| Compound | Space group | System | Functional | Result | expt. |
|---|---|---|---|---|---|
| SrAlGeH | P3m1, No. 156 | biaxially strained by +1% in the (10-10) plane | r²SCAN | hole mass (harmonic mean over directions) 0.235 m_e; energy relative to the unstrained cell 1.211 meV/atom; mean in-plane stress, positive in tension 1.063 GPa | - |
| WMo5N3 | P3m1, No. 156 | biaxially strained by +2% in the (0001) plane | r²SCAN | strain normal to the (0001) plane -1.638 % | - |
| Hg2Be3Se3Te2 | Cm | -1% uniaxial strain along [010] | r²SCAN | volume 23.6 Å³ per atom | - |
| SnCd2HgS4 | I-42m, No. 121 | - | r²SCAN | median energy of the optical transitions 4.806 eV | - |
| C3Cl3N3 | C2/c, No. 15 | at a pressure of 4 GPa | r2SCAN+D4 | hole mass (harmonic mean over directions) 1.377 m_e | - |
| FeTe | Cmcm | - | AM05 | volume 17.9 Å³ per atom | FeTe (P63/mmc): volume 17.67 Å³/atom (diffraction) |
| Ba2SrIn3Ge3H3 | R3, No. 146 | using the Ba2SrIn3Sn3H3 cell parameters | HSE06 | calculated band gap 0.38 eV | - |
| As4S3Te3 | - | sheet, +1.5% in-plane biaxial strain | PBEsol | calculated smallest direct gap 1.022 eV | - |